Simulation summary

With r2SCAN, we obtain for LaRhZn2 (Pmmn, No. 59) an average net Bader charge per La atom of 1.32 e, an average net Bader charge per Rh atom of -1.22 e and an average net Bader charge per Zn atom of -0.05 e. Calculations on LaCo4B4 (P42/n, No. 86) with r2SCAN yield a heat of formation of -0.36 eV/atom. Calculations on Sr3AtO7 (Cm, No. 8) with r2SCAN shifted to the HSE06 gap yield a 589 nm refractive index along an indicatrix axis inclined at 18° to a of 1.97, an index of refraction for b-polarized light (589 nm) of 2.02 and a RI at 589 nm (51° from the c axis) of 2.08. With r2SCAN, we obtain for ScMoB4 (Immm, No. 71) a ħω_p (intraband, unscreened) of 5.62 eV, a minimum unscreened plasma energy over polarizations of 4.46 eV, a ħω of the lowest plasmon of 22.38 eV, an opaque-surface solar absorptance α_sol of 43 %, a light transmittance τv of a 10 nm layer of 26 % and a hyperbolic spectral bandwidth Δ(ħω) of 0.00 eV. With r2SCAN, we obtain for LaPdCuGa (R3m) a La-site Vzz of -9.91 ×10²¹ V/m², an electric field gradient asymmetry η at the lanthanum nucleus of 0.00, a size of the La NMR quadrupolar coupling CQ of 49.3 MHz, a maximum lanthanum nuclear quadrupole resonance (NQR) frequency of 10.6 MHz, a Pd-site Vzz of 12.2 ×10²¹ V/m² and an electric field gradient asymmetry η at the palladium nucleus of 0.00. Calculations on Y5Sb3 (P63/mcm, No. 193) with r2SCAN+rVV10 yield a heat of formation of -1.12 eV/atom. Experimentally, it has a formation enthalpy of -888.4 kJ/mol (powder, high-temperature direct synthesis calorimetry). Calculations on Y2ScAg (Imm2, No. 44) with r2SCAN yield a modulus of elasticity in shear of 30.9 GPa, a Young's modulus E of 77.9 GPa, a transverse contraction ratio of 0.26, a density ρ of 5.18 g/cm³, a bulk modulus of 54.0 GPa and a universal elastic anisotropy index of 0.19. Calculations on BaAuO2 (P63/mmc, No. 194) with r2SCAN yield a heat of formation of -1.51 eV/atom. With r2SCAN+rVV10, we obtain for NbAt4 (C2/m, No. 12) a mean atomic volume of 38.8 Å3/atom. With r2SCAN+rVV10, we obtain for KAuBr4 (P21/c, No. 14) a K 3p orbital occupancy per atom of 6.0, an occupied K 3p band centre relative to the VBM of -12.15 eV, an Au 5d orbital occupancy per atom of 9.2, an occupied Au 5d band centre relative to the VBM of -3.88 eV, a Br 4p orbital occupancy per atom of 5.4 and an occupied Br 4p band centre relative to the VBM of -1.66 eV. With r2SCAN+SOC, we obtain for Li3BrCl2 (Fdd2) a r²SCAN bandgap including SOC of 5.97 eV. Calculations on Zn5Ga8Al (I-4, No. 82) with r2SCAN yield a N(EF) of 0.28 per eV per atom. Calculations on C3H9N3O2 (P212121, No. 19) with r2SCAN+rVV10 yield a heat of formation of -0.47 eV/atom. Calculations on Ca2MgAu2In3 (Cm, No. 8) with r2SCAN yield a ρ × λ (worst axis) of 24.1 ×10⁻¹⁶ Ω m². With r2SCAN, we obtain for Sc2Pd4Au3 (C2/m) a R at λ = 450 nm of 51 %, a R at λ = 550 nm of 51 %, a R at λ = 633 nm of 49 % and a R at λ = 650 nm of 49 %. Calculations on GeIrO4 (Cmmm, No. 65) with r2SCAN yield a N_4s(EF) of Ge in states/(eV·Ge atom) of 0.009, a N_4p(EF) of Ge in states/(eV·Ge atom) of 0.013, a N_5d(EF) of Ir in states/(eV·Ir atom) of 0.80 and a N_2p(EF) of O in states/(eV·O atom) of 0.15. Calculations on C16H18O2 (C2/c, No. 15) with r2SCAN+rVV10 shifted to the HSE06 gap yield a RI at 589 nm (34° from the c axis) of 1.61, an index of refraction for b-polarized light (589 nm) of 1.75 and a 589 nm refractive index along an indicatrix axis inclined at 27° to a of 1.91. Calculations on Ba2Ru4Ge3As (Amm2, No. 38) with r2SCAN yield a modulus of elasticity in shear of 48.5 GPa, a Young's modulus E of 118 GPa, a transverse contraction ratio of 0.21, a density ρ of 7.61 g/cm³, a bulk modulus of 60.6 GPa and a universal elastic anisotropy index of 0.98. Calculations on MgZr2Ga9 (P4/mmm, No. 123) with r2SCAN yield an absorption cross section per particle volume (C_abs/V) for a small sphere immersed in water, 400 to 700 nm of 9.5 μm²/μm³ and an absorption cross section per particle volume (C_abs/V) for a small sphere immersed in water, 700 to 1350 nm of 3.2 μm²/μm³. Calculations on NaN3 (sodium azide) (R-3m, No. 166) with r2SCAN (remark: elastically unstable) yield a C11 of 37.9 GPa, a C12 of 14.0 GPa, a C13 of 21.8 GPa, a C33 of 104 GPa, a C44 of -6.3 GPa and a C14 of -0.4 GPa. With r2SCAN, we obtain for Sr2Pt3Zn (P63/mmc, No. 194) a L* value of 74, a CIE a* of 0.00, a CIE 1976 b* coordinate of -1 and a C* value in CIELAB color space of 1. With HSE06, we obtain for LiReF6 (R-3) a calculated electronic band gap of 1.90 eV. Calculations on SrMo6Se8 (R-3) with r2SCAN yield a Mo 4d orbital occupancy per atom of 5.2, an occupied Mo 4d band centre relative to EF of -2.48 eV, a Se 4p orbital occupancy per atom of 4.5 and an occupied Se 4p band centre relative to EF of -3.36 eV. With r2SCAN, we obtain for Ca3Mg5Ag (P-62m) a N(EF) of 0.71 per eV per atom.